Simulation summary

formula, symmetry, system, theory, remark, result, experiment
tetragonal ordered ZrGa1.5Al1.5, "P-4m2, #115", -, DFT-PBE, -, ΔE_f -0.45 eV per atom, -
tetragonal tungsten germanide (WGe2), "I4/mmm, #139", -, DFT-PBEsol, -, volume 14.9 Å^3/atom, -
orthorhombic Si2N2O, "Cmc21, #36", biaxially strained by -3% in the (001) plane, HSE06@PBE, -, calculated E_g 6.95 eV, -
tetragonal ordered Ge0.25Si0.75O2, "P-4m2, #115", -, DFT-r2SCAN, -, volume 17.8 Å^3/atom, -
Al2PAs, R3m, -3% uniaxial strain along [0001], DFT-PBEsol, -, energy difference ΔE with respect to the unstrained lattice 8.371 meV atom⁻¹; axial stress under uniaxial loading (tensile positive) -4.052 GPa, -
monoclinic NbW3Se5Te3, "Cm, #8", biaxially strained by +3% in the (100) plane, rev-vdW-DF2, -, volume 24.4 Å^3/atom, -
monoclinic Pb6SeTe5, "C2/m, #12", biaxially strained by +2.4% in the (100) plane, DFT-PBE, -, lattice constant a 23.44 angstrom; b 4.702 angstrom; c 8.161 angstrom; crystallographic density D_x 7.713 g/cm3; mean NN distance 3.235 angstrom; shortest Te nearest-neighbour distance 3.270 angstrom, -
triclinic In2Ga4ScAlS12, "P1, #1", -, DFT-PBEsol, -, effective mass of electrons 0.21 m0, -
rhombohedral cobalt tin oxide (CoSnO3), "R-3, #148", -, DFT-PBE, -, volume 11.7 Å^3/atom, -
monoclinic chromium titanium hafnium nitride (CrTi2HfN4), "P2/m, #10", "+1.6% biaxial strain parallel to (001), zero out-of-plane strain", DFT (LDA), -, mean NN distance 2.111 angstrom; shortest Cr nearest-neighbour distance 2.122 angstrom; longest Cr bond length in the first coordination shell 2.129 angstrom, -
rhombohedral PbSi5N8, "R-3m, #166", biaxially strained by +3% in the (0001) plane, HSE06@PBE, -, calculated E_g 2.04 eV, -
hexagonal niobium molybdenum vanadium sulfide (NbMo2VS8), "P-6m2, #187", -, PBE+D3(BJ), -, ΔE_f -1.03 eV per atom, -
monoclinic indium gallium aluminum oxide (InGa2AlO6), "Cm, #8", biaxially strained by +0.8% in the (001) plane, DFT-PBE, -, effective mass of electrons 0.26 m0, -
tetragonal scheelite NaO4I, -, biaxially strained by -1.5% in the (001) plane, optB88-vdW, -, volume 14.2 Å^3/atom, unstrained NaO4I (I41/a): volume 14.18 Å³/atom (diffraction)
HfGeTi2O8, Pmm2, -1% biaxial strain in the (001) plane, DFT-HSE06, -, calculated E_g 4.12 eV, -
tetragonal barium strontium titanium oxide (BaSrTi2O6), "P4/mmm, #123", biaxially strained by -1% in the (110) plane, rigid-ion Morse (force field), -, energy difference ΔE with respect to the unstrained lattice 2.784 meV atom⁻¹; mean in-plane stress σ_∥ (positive = tensile) -3.633 GPa, -
cubic ordered Mg0.5Zn0.5Se, "Fd-3m, #227", -, AM05, -, ΔE_f -0.78 eV per atom, -
W3MoO12, Cm, -2.4% uniaxial strain along [100], DFT-r2SCAN, -, calculated minimum vertical band gap 1.323 eV, -
tetragonal ordered Zr0.5Ti0.5O2, "I-4m2, #119", biaxially strained by -1% in the (001) plane, DFT (LDA), -, energy difference ΔE with respect to the unstrained lattice 2.274 meV atom⁻¹; mean in-plane stress σ_∥ (positive = tensile) -2.763 GPa, -
rhombohedral vanadium chromium silicide (VCr3Si4), "R3, #146", -, DFT-PBEsol, -, lattice constant a 6.461 angstrom; c 7.992 angstrom; crystallographic density D_x 5.504 g/cm3; mean NN distance 2.308 angstrom; shortest Si nearest-neighbour distance 2.285 angstrom; longest Si bond length in the first coordination shell 2.867 angstrom, -
C15 HfV2, -, -, revPBE, -, volume 16.8 Å^3/atom, volume 16.87 Å³/atom (diffraction)
lithium bismuth bromide (LiBiBr4), -, "2D sheet, strained +1% along both in-plane axes", DFT-PBEsol, -, electron affinity (EA) 4.58 eV, -
hexagonal ordered GaTe0.5Se0.5, "P-6m2, #187", "P-6m2 ordered phase, 35% dissimilar pairs", PBE+D4, doubtful: it includes the strain energy of another functional's geometry, energy difference ΔE with respect to the P-6m2 arrangement having 30% dissimilar-atom pairs 0.492 meV atom⁻¹, -
tetragonal La3YO4Cl4, "I4mm, #107", -, MACE-MPA-0 (machine-learned potential), -, Voigt–Reuss–Hill shear modulus 18.05 GPa; E_Hill 49.28 GPa; C11 138.3 GPa; C12 39.82 GPa; C13 46.76 GPa; C33 57.10 GPa, -
trigonal GeSc3SbS7, "P3m1, #156", -, PET-OMat-S (machine-learned potential), doubtful: it includes the strain energy of another functional's geometry, ΔE_f -1.23 eV per atom, -
monoclinic SnGeSi10, "Cm, #8", -, AM05, -, volume 21.3 Å^3/atom, -
orthorhombic ordered W0.5Mo0.5Si2, "Cmme, #67", biaxially strained by +2% in the (010) plane, WC, -, mean density of states in a window of roughly ±0.4 eV centred on E_F 0.120 states/eV per atom, -
hexagonal ordered Ge0.5Si0.5O2, "P63mc, #186", -, r2SCAN+rVV10, -, effective mass of electrons 0.51 m0, -
cubic barium zirconium titanium oxide (Ba2ZrTiO6), "Fm-3m, #225", "+2% biaxial strain parallel to (001), zero out-of-plane strain", rigid-ion Morse (force field), without LO-TO splitting, highest phonon wavenumber at q = 0 (without LO–TO splitting) 801 cm⁻¹, -
orthorhombic iron phosphide (FeP), "Pnma, #62", at the lattice parameters of FeAs, r2SCAN+rVV10, -, mean density of states in a window of roughly ±0.4 eV centred on E_F 0.305 states/eV per atom; largest on-site spin moment 2.092 Bohr magnetons, "unstrained FeP (Pnma): ordered moment 0.37 μB (for Fe, 4.2 K, Fe II site)"
rhombohedral MnGeCl6, "R3, #146", -, DFT-r2SCAN, -, largest on-site spin moment 4.488 Bohr magnetons, -
tetragonal Fe-Co-Pt-Mn compound Fe2Co3Pt7Mn2, "P4mm, #99", -, DFT-PBEsol, -, ΔE_f -0.14 eV per atom, -